First-principles data

| Formula | Symmetry | System | Method | Remark | Result | experiment |
|---|---|---|---|---|---|---|
| MnCo2Ni | Pmm2 | - | PBE | - | unit cell dimension a 2.517 Å; cell parameter along the b axis 3.501 Å; lattice constant c 5.033 Å | - |
| TaW3S6Te2 | P3m1 | - | r2SCAN+D3(BJ) | - | unit cell dimension a 3.271 Å; lattice constant c 25.74 Å | - |
| MoFe2B4 | - | film, in (001) orientation,, around 12 Å in thickness | PBEsol | - | unit cell dimension a 2.960 Å; cell parameter along the b axis 3.059 Å; mean nearest-neighbor separation 1.933 Å; thickness d from the bottommost to the topmost atom 10.79 Å | - |
| Sc4Ti3O12 | R-3 | - | PBE | - | unit cell dimension a 5.219 Å; lattice constant c 26.35 Å; ρ_calc 4.131 g cm⁻³; mean nearest-neighbor separation 2.002 Å; mean separation ⟨d⟩ between titanium and its 6 closest neighbors 1.985 Å | - |
| 1T-SnSe2 | P-3m1 | - | PBE+D3(BJ) | - | unit cell dimension a 3.844 Å; ρ_calc 6.021 g cm⁻³; mean nearest-neighbor separation 2.732 Å; mean interlayer spacing ⟨d⟩ 5.963 Å | a = 3.81, c = 6.14 Å (single crystal), density 6.01 g/cm³ (trigonal) |
| zinc telluride | - | - | LDA | - | unit cell dimension a 5.995 Å; ρ_calc 5.949 g cm⁻³; mean nearest-neighbor separation 2.596 Å; mean separation ⟨d⟩ between zinc and its 4 closest neighbors 2.596 Å | a = 6.101 Å, density 5.636 g/cm³ (cubic, single crystal, 298 K) |
| ordered Si0.5Sn0.5 | P3m1 | arsenic replacing tin (next to 3 Si and 1 Sn), on 1 of 12 sublattice sites | PBEsol | - | unit cell dimension a 4.169 Å; lattice constant c 10.50 Å; average bond length at the dopant site (4 nearest neighbors) 2.549 Å; ΔV/V (per-atom volumes) -1.547 % | - |
| ilmenite-type magnesium metastannate | - | - | r2SCAN | - | unit cell dimension a 5.265 Å; lattice constant c 14.10 Å | a = 5.234 Å (rhombohedral) |
| Li3Ga2 | R-3m | - | r2SCAN | doubtful | unit cell dimension a 4.313 Å; lattice constant c 13.77 Å; mean nearest-neighbor separation 2.641 Å; minimum distance between any two atoms 2.626 Å | a = 4.367, c = 13.896 Å (diffraction) |
| TaMoN2 | P-3m1 | - | PBEsol | - | unit cell dimension a 2.866 Å; lattice constant c 5.743 Å | - |
| CsCl-type AgY | - | - | r2SCAN | - | unit cell dimension a 3.628 Å | a = 3.619 Å (diffraction) |
| PdAu | R-3m | platinum replacing gold, on 1 of 16 sublattice sites | LDA | - | unit cell dimension a 2.796 Å; lattice constant c 13.60 Å; average bond length at the dopant site (12 nearest neighbors) 2.776 Å; ΔV/V (per-atom volumes) -0.336 % | - |